## perovskite RuYO₃
SevenNet-0 (machine-learned potential) results
bulk modulus: 161 GPa

## V₇Ge (space group I4/mmm, tetragonal)
PET-OMat-S (machine-learned potential) results
formation energy per atom: -0.12 eV/atom

## PtNi₄Co₂Mn (space group Fmm2, orthorhombic)
r²SCAN results
electronic density of states near the Fermi level (within about 0.2 eV): 0.665 states/eV per atom
spin polarisation near the Fermi level: -54.56 %
maximum spin magnetic moment on a single atom: 3.692 μ_B

## Hg₃ZnBeTe₅ (space group Pm, monoclinic), (001) biaxial strain, ε = -1%
HSE06 results
average volume per atom: 30.9 Å³ per atom

## BS (space group P6₃/mmc, hexagonal)
r2SCAN+rVV10 results
mass density: 3.286 g/cm3
mean NN distance: 2.216 angstrom
length of lattice vector a: 3.040 angstrom
lattice constant c: 5.413 angstrom
shortest distance between boron and a neighbouring atom: 2.216 angstrom

## TiPt3Al5 (space group Imm2), +3% uniaxial strain along [100], other dimensions held
r²SCAN results
remark: doubtful
strain energy per atom: 10.31 meV per atom

## Al₅NiMoTi (space group P2, monoclinic)
HSE06 results
electronic density of states near the Fermi level (within about 0.2 eV): 0.375 states/eV per atom

## CaMgRh2Si2 (space group P-3m1)
PBEsol results
formation energy per atom: -0.75 eV/atom

## Ta₂BaSe₂S₄ (space group Cm, monoclinic), pressure: 0.5 GPa
rev-vdW-DF2 results
calculated Eg^dir: 1.089 eV

## Mg4PbSiO8 (space group P3m1)
WC results
effective mass of electrons: 0.43 m0

## Ag₃RbS₂ (space group C2/m, monoclinic)
SevenNet-0+D3(BJ) (machine-learned potential) results
average volume per atom: 22.4 Å³ per atom
experimental value: volume 23.08 Å³/atom (diffraction)

## bixbyite In2O3 (space group Ia-3), -0.75% biaxial strain in the (111) plane
r²SCAN results
length of lattice vector a: 10.15 angstrom
mass density: 7.049 g/cm3
mean NN distance: 2.136 angstrom
shortest bond length from In to its first coordination sphere: 2.124 angstrom
d_max from In to its first coordination shell: 2.249 angstrom
out-of-plane strain ε⊥ for the (111) orientation: 0.742 %
experimental value: unstrained In2O3 (bixbyite, Ia-3): density 7.17 g/cm³ (theoretical (X-ray) density); unstrained In2O3 (cubic, Ia-3): a = 10.14 Å

## α-Sn (space group Fd-3m, cubic)
WC results
electronic density of states near the Fermi level (within about 0.2 eV): 0.081 states/eV per atom

## ordered Mg₀.₇₅Hg₀.₂₅Se (space group Pmm2, orthorhombic), at the lattice parameters of Cd₃HgSe₄
HSEsol results
calculated bandgap: 1.94 eV

## Sb₃AsS₃ (space group R-3m, rhombohedral)
r2SCAN+D3(BJ) results
mass density: 5.090 g/cm3
mean NN distance: 2.700 angstrom
length of lattice vector a: 3.918 angstrom
lattice constant c: 78.96 angstrom
avg. 1NN shell distance (S site): 2.771 angstrom

## CClN (space group I4mm, tetragonal)
TASK results
effective mass of electrons: 1.44 m0

## Y₆N₅F (space group C2/m, monoclinic), (001) biaxial strain, ε = +2%
rMS-RPBEl results
electronic density of states near the Fermi level (within about 0.4 eV): 0.211 states/eV per atom

## Cu₄Ni₃Co (space group P-4m2, tetragonal)
LDA results
orbital moment m_orb of the most strongly magnetic element: 0.100 μ_B
Hill-averaged Poisson ratio: 0.331
vL (polycrystal): 5.852 km s⁻¹
transverse acoustic velocity vT in polycrystalline form: 2.941 km s⁻¹
Debye temperature from elastic constants: 449.4 K

## Co₄Nb₃Ge₄ (space group Immm, orthorhombic)
SevenNet-l3i5 (machine-learned potential) results
formation energy per atom: -0.40 eV/atom

## LuSiNO2 (space group Imma)
SevenNet-l3i5 (machine-learned potential) results
average volume per atom: 9.4 Å³ per atom

## chalcopyrite InCuSe₂, [001]–[100] shear strain: +1.8%
r²SCAN results
mean NN distance: 2.470 angstrom
shortest bond length from Cu to its first coordination sphere: 2.421 angstrom
d_max from Cu to its first coordination shell: 2.426 angstrom

## ZrCu₂Cs₂Te₄ (space group C222, orthorhombic), under biaxial strain of -2.25% in the (001) plane, other dimensions fixed
r²SCAN results
strain energy per atom: 7.015 meV per atom
average in-plane stress (tensile positive): -1.470 GPa

## AgAu₂La₈ (space group C2/m, monoclinic)
r²SCAN results
electronic density of states near the Fermi level (within about 0.4 eV): 0.995 states/eV per atom

## LuLiO₂ (space group I4₁/amd, tetragonal), (110) biaxial strain, ε = +1.5%
r2SCANh results
calculated Eg^dir: 5.377 eV

## Y₄SeO₂ (space group R-3m, rhombohedral)
SG4 results
average volume per atom: 18.9 Å³ per atom

## AlTa₂V₃ (space group P4/mmm, tetragonal)
PET-OMat-S (machine-learned potential) results
lowest zone-center optical phonon frequency (negative if imaginary): 84.37 cm^-1

## B11 CuTi
LDA results
electronic density of states near the Fermi level (within about 0.2 eV): 0.583 states/eV per atom
average electron speed at the Fermi level: 4.057 10⁵ m/s

## Al₃Rh₅ (space group Cmmm, orthorhombic), (010) biaxial strain, ε = +1%
r²SCAN results
average volume per atom: 13.7 Å³ per atom

## AlAu₆ (space group R-3, rhombohedral), pressure: 20 GPa
r²SCAN results
electronic density of states near the Fermi level (within about 0.2 eV): 0.277 states/eV per atom

## MgCdTe2 (space group P4/mmm)
HSE06 results
average volume per atom: 27.2 Å³ per atom

## Zr2Hf2PtSe10 (space group P3m1), -1.5% uniaxial strain along [11-20]
r2SCAN+rVV10 results
strain energy per atom: 2.194 meV per atom
uniaxial normal stress (compression negative): -1.867 GPa

## Pt₃Se₄Te₂ (space group Cm, monoclinic), pressure: 4.5 GPa
HSE06+D3(BJ) results
electronic density of states near the Fermi level (within about 0.2 eV): 0.198 states/eV per atom